First-principles data

PBE gives lead sulfide (PbS) (space group I4/mmm) (-0.5% biaxial strain in the (001) plane) an a of 4.228 Å and a lattice parameter c of 6.016 Å.

PBEsol gives Zn2SSe (space group R3m) an atomic volume of 20.8 Å3/atom.

PBEsol gives a (110) surface slab of AuInSn2 (~7 Å thick, indexed on the ordered crystal's axes, outermost In replaced by Pd) (remark: doubtful) a mean density of states in a window of roughly ±0.2 eV centred on EF of 0.529 states/eV per atom.

PBEsol predicts that WC-type molybdenum phosphide(11-20) (6.4 Å slab) has a workfunction of 4.60 eV.

PBEsol predicts that Co2Cu2Al (space group I4/mmm) has a calculated bandgap of 0.00 eV.

PBEsol predicts that AuAg3 (space group P6_3/mmc) has a mean density of states in a window of roughly ±0.2 eV centred on EF of 0.306 states/eV per atom.

r2SCAN gives an ultrathin sheet of vanadium diselenide (VSe2) (space group P-3m1) (4L) (remark: not the ground state) a mean density of states in a window of roughly ±0.2 eV centred on EF of 0.422 states/eV per atom, a DOS spin polarization near EF of 46.25 % and a highest spin moment of any atom of 1.153 Bohr magnetons.

vdW-DF-C09 gives the V_N⁰ defect (site 2 of 5) in Ga6N5As (space group P3m1) (36-atom supercell) a mean density of states in a window of roughly ±0.4 eV centred on EF of 0.202 states/eV per atom.

PBE gives the (100) surface of α-cristobalite SiO2 (space group P41212) (10.2 Å film) an average nearest-neighbor distance ⟨dNN⟩ of 1.597 Å, a z_max − z_min of the slab's atomic positions of 9.462 Å and a shortest interatomic distance of 1.539 Å.

PBEsol predicts that a (010) surface slab of CdHg2Te3 (approx. thickness: 14 Å, orientation: {110} (parent cubic basis), substitution: Se for outermost Te) has an electron affinity χ of 4.80 eV.

As measured, GeSe (Pnma) has an electron affinity of 4.27 eV (ionisation energy less the band gap). LDA gives an ultrathin sheet of α-germanium selenide (space group Pnma) (1-layer) an electron affinity χ of 3.70 eV.

PBEsol gives the Pb_In defect in a sheet of ordered In0.5Ga0.5Se (1 of 9 replaced) (remark: doubtful: the moment doesn't fit the electron count, so bands are partly filled on this k-mesh) a total spin magnetic moment of the cell of 0.500 Bohr magnetons and a highest spin moment of any atom of 0.078 Bohr magnetons.